First-principles data

Au₂In₇Sn (P1, No. 1) by PET-OMat-S (machine-learned potential) -> mean atomic volume 26 A^3/atom
LuHfN (P6̄m2, No. 187), fixed ScHfN cell by r2SCAN meta-GGA -> avg. NN distance r_NN 2.407 angstrom, average distance from the Lu site to its 3 nearest neighbors 2.254 angstrom
Pb2Sb2O7 (C2/m) by SOGGA -> heat of formation -1.2 eV/atom
Al3NAs2 (I-4m2), at 8 GPa by r2SCAN meta-GGA -> mean atomic volume 16 A^3/atom
fcc Pt, -0.5% isotropic strain within the (110) plane by DFT (PBEsol) -> electron-phonon coupling constant λ 0.524, electronic mean free path at room temperature 6.061 nm [measured: unstrained Pt (Fm-3m): electron–phonon coupling constant = 0.6 (empirical, from tunnelling, Tc and specific heat)]
YSc₃In₄ (I4/mmm, No. 139) by HSE06 hybrid DFT -> lowest optical-branch frequency at the BZ center (negative for an imaginary mode) 30.66 1/cm
ordered Ga₀.₅Al₀.₅N (R3m, No. 160), (0001) in-plane biaxial strain of +3.6%, no out-of-plane cell relaxation by CHGNet 0.3.0 (machine-learned potential) -> E(ε) − E(0) 34.76 meV per atom, average of the two in-plane principal stresses (tension taken as positive) 13.03 GPa
ordered AuGe₀.₅Si₀.₅S₂ (Fmm2, No. 42) by PET-OMat-S (machine-learned potential) (remark: without LO-TO splitting) -> ω_max(Γ) 483 1/cm
Cu₂Ag₃ (C2/m, No. 12) by HSE06 hybrid DFT (remark: doubtful: it relaxed to a cell whose proportions differ from the given one's by over 8%) -> lowest optical-branch frequency at the BZ center (negative for an imaginary mode) 91.90 1/cm
CaRhN (P42/mmc) by DFT (PBEsol) (remark: without LO-TO splitting) -> ω_max(Γ) 840 1/cm
ordered NiGa₀.₅Al₀.₅ (Fm3̄m, No. 225) by SCAN -> density of states within about 0.2 eV of the Fermi energy 0.408 states/eV per atom, mean carrier speed at the Fermi energy 7.341 10⁵ m/s
TiAuZnSn (Pmmm, No. 47) by DFT (PBEsol) -> aggregate shear-wave velocity V_S 2.236 km/s, Debye temperature Θ_D from the average sound velocity 289.4 K
ordered Cd₀.₂₅Zn₀.₇₅S (R3m, No. 160), at 6 GPa by r2SCAN meta-GGA -> volumetric strain -6.907 %
ScZrTaO₆ (P4₂nm, No. 102), -2.4% isotropic strain within the (001) plane by DFT (PBEsol) (remark: without LO-TO splitting) -> ω_max(Γ) 855 1/cm
ZrIrBi (F4̄3m, No. 216) by DFT (PBEsol) -> bulk elastic modulus 148 GPa
CaYS₂ (R3̄m, No. 166) by DFT (PBEsol) -> Debye temperature Θ_D from the average sound velocity 440.9 K
LaPO₄ (I4₁/a, No. 88), fixed LaAsO₄ cell by HSE06 hybrid DFT -> calculated band gap E_g 6.4 eV [measured: unstrained LaPO4 (P21/c): band gap = 8.7 eV]
2H-GaP by PBEsol on HSE06 bands + SOC -> μ_n (directional avg., T = 300 K) 188.9 cm²/(V s), basal-plane electron mobility at room temperature 206.2 cm²/(V s), μ_n (∥ c, T = 300 K) 154.5 cm²/(V s), mean mobility of electrons parallel to the strained plane at room temperature 180.3 cm²/(V s), electron mobility μ_⊥ (perpendicular to the strained plane, T = 300 K) 206.1 cm²/(V s), hole mobility μ_h at room temperature (averaged over directions) 238.5 cm²/(V s) [measured: GaP (F-43m): electron mobility = 250 cm²/(V s) (300 K, handbook's upper value for pure samples); GaP (phase not stated): hole mobility = 150 cm²/(V s) (298 K, intrinsic, nominal value); GaP (zincblende, F-43m): electron mobility = 200 cm²/(V s) (300 K), electron mobility = 160 cm²/(V s) (300 K, donor density about 1e17 cm-3)]
chalcopyrite CuBS₂ by r2SCAN meta-GGA -> mean κ_lat (T = 300 K) 11.51 W/(m K), 300 K lattice thermal conductivity (LTC) transverse to the c axis 10.86 W/(m K), c-axis component of the lattice thermal conductivity tensor at room temperature 12.81 W/(m K), directionally averaged lattice thermal conductivity at room temperature without isotope scattering 11.67 W/(m K)
ZnS (P3m1, No. 156), +5.4% [0001]/[11̄00] shear strain by DFT (PBEsol) -> calculated band gap E_g 2.0 eV [measured: unstrained ZnS (sphalerite, F-43m): band gap = 3.6 eV (at Γ)]
ordered Mg₀.₂Zn₀.₈Se (I4̄m2, No. 119) by r2SCAN+D4 -> static dielectric constant κ 9
ordered Sr₀.₅Ca₀.₅O (I4₁/amd, No. 141) by r2SCAN meta-GGA -> energy relative to the R3̄m phase 6.29 meV per atom
Cs₂LiAlCl₆ (Fm3̄m, No. 225), at 1 GPa by SCAN+rVV10 -> mean atomic volume 24 A^3/atom
In6NP4As (R3) by MACE-MPA-0+D3(BJ) (machine-learned potential) -> heat of formation -0.1 eV/atom